Computed values

According to PBEsol, Mg6TeSeO12 in R-3 has a Debye temperature from elastic wave velocities of 628.8 K.
At the PET-OMat-S (machine-learned potential) level, Ru2Fe4Co5Ni in I4/mmm shows a Debye temperature from elastic wave velocities of 390.5 K.
According to MACE-MPA-0 (machine-learned potential), Mn3Co2IrGe6 in Cmmm has a Debye temperature from elastic wave velocities of 403.6 K.
According to PBEsol, TiSiC2 in P3m1 has a Debye temperature from elastic wave velocities of 684.8 K.
According to MACE-MPA-0 (machine-learned potential), Lu4O3S3 in Pm has a Debye temperature from elastic wave velocities of 250.1 K.
At the GFN1-xTB (tight binding) level, CuAu-ordered GaAs0.5P0.5 shows a Debye temperature from elastic wave velocities of 313.5 K.
At the PBE level, CuAu-ordered Al0.5In0.5As in P-4m2 shows a Debye temperature from elastic wave velocities of 292.5 K.
According to PBE, MgOsO3 in R-3c has a Debye temperature from elastic wave velocities of 420.1 K.
At the SevenNet-0 (machine-learned potential) level, Ag3In2BiO6 in C2/m shows a Debye temperature from elastic wave velocities of 219.7 K.
According to SevenNet-0 (machine-learned potential), Sn2SiGeO8 in Pmmm has a Debye temperature from elastic wave velocities of 619.7 K.
According to PBEsol, HfWC in P3m1 has a Debye temperature from elastic wave velocities of 385.0 K.
According to MACE-MPA-0 (machine-learned potential), Zr2GeSi3N8 in Pm has a Debye temperature from elastic wave velocities of 514.1 K.
At the SevenNet-l3i5 (machine-learned potential) level, Sc2AlGaO6 in Cm shows a Debye temperature from elastic wave velocities of 610.1 K.
At the PET-OMAD-S (machine-learned potential) level, Ru4Cu3Ag in R-3m shows a Debye temperature from elastic wave velocities of 371.9 K.
According to MACE-MPA-0 (machine-learned potential), ordered Sc0.25Al0.75N in Pm-3m has a Debye temperature from elastic wave velocities of 956.4 K.
According to r2SCAN, LiAgTaNbO6 in R3 has a Debye temperature from elastic wave velocities of 408.6 K.
At the PBEsol level, Li2NbBiO6 in R-3 shows a Debye temperature from elastic wave velocities of 525.3 K.
According to SevenNet-0 (machine-learned potential), RuPt3Ni2 in C2/m has a Debye temperature from elastic wave velocities of 263.2 K.
According to MACE-MPA-0 (machine-learned potential), Cs4Sn3PbCl12 in Im-3m has a Debye temperature from elastic wave velocities of 177.7 K.
According to PBEsol, Sr2SeS in P4/mmm has a Debye temperature from elastic wave velocities of 297.3 K.
According to PET-OMAD-S (machine-learned potential), Zr5Be in R32 has a Debye temperature from elastic wave velocities of 244.0 K.
At the PBEsol level, TaNb in P21/m shows a Debye temperature from elastic wave velocities of 266.3 K. When TaNb (alloy, Im-3m) is measured, the Debye temperature is 239 K (calorimetric, T³ term of normal-state heat capacity).
According to LDA, zinc blende Sn0.5Ge0.5 has a Debye temperature from elastic wave velocities of 261.8 K.
According to LDA, ordered Sc0.75In0.25N in Pm-3m has a Debye temperature from elastic wave velocities of 757.5 K.
According to rigid-ion Morse (force field), MgZnGe2O6 in Cm has a Debye temperature from elastic wave velocities of 498.7 K.
At the PBEsol+D3(BJ)-ATM level, ZnHgTe2 in P-4m2 shows a Debye temperature from elastic wave velocities of 169.6 K.
At the CHGNet 0.3.0+D3(BJ) (machine-learned potential) level, Cd4TeS3 in P-43m shows a Debye temperature from elastic wave velocities of 136.8 K.
According to PET-OMat-S (machine-learned potential), ordered Ta0.5Nb0.5As in Cm has a Debye temperature from elastic wave velocities of 382.7 K.
According to optB88-vdW, Cd3PbSe4 in Pm-3m has a Debye temperature from elastic wave velocities of 222.8 K.
According to MACE-MPA-0 (machine-learned potential), SnGe2O6 in C2 has a Debye temperature from elastic wave velocities of 261.4 K.
According to SevenNet-0 (machine-learned potential), Zr2NbMn8Al in P3m1 has a Debye temperature from elastic wave velocities of 277.6 K.
According to EAM (force field), L12 Cu3Ag in Pm-3m has a Debye temperature from elastic wave velocities of 323.6 K.